Calculated properties

DFT (r2SCAN) predicts that orthorhombic InVO4 ((100)-plane biaxial strain: -0.75%) has a lattice constant a of 5.774 Å, a unit-cell edge length b of 8.459 Å, a cell parameter along the c axis of 6.595 Å, a density ρ of 4.737 g/cm3, a mean NN distance of 1.776 Å and a shortest O nearest-neighbour distance of 1.658 Å. Measurements on InVO4 (Cmcm) find a = 5.765, b = 8.542, c = 6.592 Å (diffraction, on the paper's own axes). Measurements on unstrained InVO4 (phase not stated) find a density of 4.61 g/cm³ (crystalline phase).